[optB88-vdW] CsSbP2O8 [P-3], -0.8% uniaxial strain along [0001]: average volume per atom = 15.7 Å^3/atom; vs experiment: unstrained CsSbP2O8 (P-3): volume 15.50 Å³/atom (293 K, diffraction)
[DFT-r2SCAN] tetragonal CuAg [P4/mmm], +1.5% strain applied along the [001] axis: mass per unit volume = 9.820 g/cc, average nearest-neighbor distance = 2.726 Å, min. Ag–1NN distance = 2.726 Å, distance from silver to the furthest atom in its first coordination sphere = 2.758 Å, average lateral strain = -0.577 %; vs experiment: unstrained CuAg (amorphous): density 9.75 g/cm³ (metallic glass)
[HSE06@PBE] In2GeSiO7 [Cm], +2% uniaxial strain along [010], other dimensions held: calculated direct gap Eg,dir = 4.069 eV
[DFT-PBEsol] rhombohedral Fe3SeO6 [R3], keeping the Fe3SO6 lattice: total magnetic moment per atom = 0.40 μB per atom
[PET-OMat-S (machine-learned potential)] trigonal AgNaCl2 [P3m1]: average volume per atom = 22.6 Å^3/atom
[r2SCAN+rVV10+SOC] cubic WTe2 [Pa-3]: electronic DOS in a window of about ±0.4 eV centered on the Fermi energy = 1.127 states/eV per atom, shear modulus (VRH average) = 51.76 GPa, E_Hill = 134.1 GPa, total-energy difference E − E_Pmn21 = 498.7 meV/atom, ν_VRH = 0.296, polycrystalline longitudinal sound velocity = 4.243 km/s; vs experiment: WTe2 (Pmn21): Young's modulus 149.1 GPa (monolayer)
[DFT (LDA)] LaCN [C2/m] (remark: doubtful: it includes the strain energy of another functional's geometry): enthalpy of formation = -0.56 eV atom⁻¹
[DFT-PBEsol] rhombohedral Ag2PtCeMg4 [R-3m], -0.5% strain applied along the [11-20] axis: lattice constant c = 26.31 Å, mass per unit volume = 6.587 g/cc, average nearest-neighbor distance = 2.730 Å, min. Pt–1NN distance = 2.554 Å, distance from platinum to the furthest atom in its first coordination sphere = 2.790 Å, average lateral strain = 0.209 %